Computed values

* trigonal Mo2S2SeTe in P3m1, #156: PBE+D3(BJ) volume 19.5 Å³/atom
* cubic Au2NiAg in F-43m, #216, external pressure of 10 GPa: SevenNet-0 (machine-learned potential) volume 15.4 Å³/atom
* rhombohedral InGaO3 in R-3, #148, -0.5% [1-100] uniaxial strain: PET-OMat-S (machine-learned potential) volume 11.6 Å³/atom; vs lab value: unstrained InGaO3 (P63/mmc): volume 11.42 Å³/atom (diffraction)
* trigonal AlScO3 in P3m1, #156: GGA-PBEsol volume 11.1 Å³/atom; vs lab value: AlScO3 (Pnma): volume 9.30 Å³/atom (diffraction)